When W4SeS7 (Cm) is calculated with GFN1-xTB (tight binding), the hole conductivity effective mass (directional harmonic mean) is 1.121 m0. When ordered Sn₀.₅Si₁.₅GeC (Pm) (under biaxial strain of -0.8% in the (010) plane) is calculated with SevenNet-0 (machine-learned potential), the cell volume per atom is 16 A^3/atom. We ran PBEsol on Na₂SiO₃ (Cmc2₁) (under biaxial strain of +2.4% in the (010) plane) and found that its CBM effective mass is 0.46 m0. In the lab, unstrained Al2CdSe4 (I-4) shows a band gap of 3.08 eV (13 K, optical energy gap). When spinel Al₂CdSe₄ (keeping the CdCr₂Se₄ lattice) is calculated with HSE06, the calculated VBM–CBM gap is 2.4 eV. We ran rigid-ion Morse (force field) on LiNbO3-type ZnGeO₃ (under biaxial strain of -1% in the (0001) plane) and found that its cell volume per atom is 9 A^3/atom. Experiment gives GaN (F-43m) a highest zone-centre phonon of 552 cm⁻¹. We ran PET-OMat-S (machine-learned potential) on zincblende GaN (remark: without LO-TO splitting) and found that its ω_max(Γ) is 513 cm-1. When Fe₃V₃Ta₆B₂ (Imm2) is calculated with PBE, the a is 8.215 angstrom, the unit-cell parameter b is 8.243 angstrom and the c is 11.63 angstrom. When Mg2CdZnO4 (Cm) is calculated with PBEsol+D3(BJ), the calculated direct band gap is 1.383 eV. When TiCl₄ (P2/c) is calculated with optB88-vdW, the calculated VBM–CBM gap is 2.3 eV. We ran PBEsol on ScInCu₂O₄ (P-3m1) and found that its isotropic shear modulus μ (Hill approximation) is 42.09 GPa, its VRH Young's modulus is 115.1 GPa, its C11 is 206.3 GPa, its C12 is 83.83 GPa and its C13 is 103.9 GPa. When ordered SnSSe₀.₅Te₀.₅ (P3m1) (under uniaxial strain of -0.5% in the [0001] direction) is calculated with LDA, the DOS near EF (about ±0.4 eV) is 0.272 states/eV per atom. We ran PBE0 on ZnBa₃P₂S (P4/mmm) (at 1 GPa) and found that its calculated direct band gap is 2.111 eV. When monoclinic Na₂CO₃ (under biaxial strain of +2.4% in the (001) plane) is calculated with PBE, the maximum first-shell bond length around sodium is 2.790 angstrom and the out-of-plane strain ε⊥ for the (001) orientation is -2.183 %. Experiment gives BaSi2 (Pnma) a longitudinal speed of sound of 4.1 km/s (measured sound velocity) and a Debye temperature of 260 K. We ran PET-OMAD-S (machine-learned potential) on BaSi₂ (P6/mmm) and found that its C44 is 42.80 GPa, its νH is 0.351, its longitudinal wave speed cL in a polycrystal is 4.042 km/s, its isotropic aggregate VS is 1.936 km/s and its Debye temperature derived from elastic moduli is 223.4 K. We ran HSE06 on MnTe2 (P63/mmc) and found that its calculated VBM–CBM gap is 0.0 eV. When HgCu₄Zr₄Ge (Cmmm) (under biaxial strain of -0.5% in the (010) plane) is calculated with PBEsol, the calculated VBM–CBM gap is 0.0 eV. We ran optB88-vdW on ordered Hg₀.₅Zn₀.₅SnO₂ (P4mm) and found that its calculated VBM–CBM gap is 0.4 eV. We ran LDA+U on rhombohedral FeBiO₃ (remark: doubtful) and found that its hole conductivity effective mass (directional harmonic mean) is 1.660 m0. We ran LAK on CoCu3Al4 (P3m1) and found that its total magnetic moment per atom is 0.2 μB per atom. We ran MS2 on FeSrCO₂ (P4/mmm) (ferromagnetic (001) planes stacked antiferromagnetically) and found that its calculated VBM–CBM gap is 0.0 eV. We ran r²SCAN on ordered Sc₀.₅In₀.₅N (P4/mmm) (under uniaxial strain of -0.5% in the [110] direction) and found that its cell volume per atom is 12 A^3/atom. In experiments on unstrained TiSrO3 (Pm-3m), the volume is 11.91 Å³/atom (diffraction). When cubic TiSrO₃ (under biaxial strain of +2.4% in the (001) plane) is calculated with PBE, the cell volume per atom is 13 A^3/atom. We ran PBE+D3(BJ) on ordered W₀.₅Mo₀.₅STe (P-6m2) and found that its a is 3.316 angstrom, its c is 12.88 angstrom, its calculated density is 8.115 g cm⁻³, its average nearest-neighbor distance is 2.571 angstrom, its shortest W–neighbor distance in the first coordination shell is 2.704 angstrom and its maximum first-shell bond length around tungsten is 2.704 angstrom. When Fe₄ZnCaO₈ (R3m) (under uniaxial strain of -3% in the [1-100] direction) is calculated with PBE, the calculated VBM–CBM gap is 0.0 eV. When NiPtRu₂ (P3m1) (-1.5% biaxial strain in (0001), no Poisson relaxation) is calculated with r²SCAN (remark: doubtful: the k-mesh, or the interpolation on it, may be too coarse), the DOS near EF (about ±0.2 eV) is 1.192 states/eV per atom. We ran AM05 on hcp Co (P6₃/mmc) and found that its lowest q = 0 optical phonon frequency ν_opt (minus sign if imaginary) is 165.8 cm-1. We ran MACE-MPA-0 (machine-learned potential) on Co₂RhNi (R-3m) and found that its lowest q = 0 optical phonon frequency ν_opt (minus sign if imaginary) is 91.06 cm-1. When TiTa3Co8 (P3m1) (+0.75% uniaxial strain along [0001]) is calculated with EAM (force field), the cell volume per atom is 13 A^3/atom. We ran r²SCAN on L10 CuNi and found that its cell volume per atom is 11 A^3/atom. When W₆LiSe₈ (R-3) is calculated with GFN1-xTB (tight binding), the isotropic shear modulus μ (Hill approximation) is 23.75 GPa, the VRH Young's modulus is 63.13 GPa, the C11 is 83.58 GPa, the C12 is 38.29 GPa, the C13 is 45.17 GPa and the C33 is 152.0 GPa. When ordered Hg₀.₅Zn₀.₅Te (R-3m) is calculated with PBEsol, the DOS near EF (about ±0.2 eV) is 0.573 states/eV per atom and the average band velocity magnitude at EF is 6.626 10⁵ m/s. When HgNb (Pmma) is calculated with r²SCAN, the cell volume per atom is 19 A^3/atom.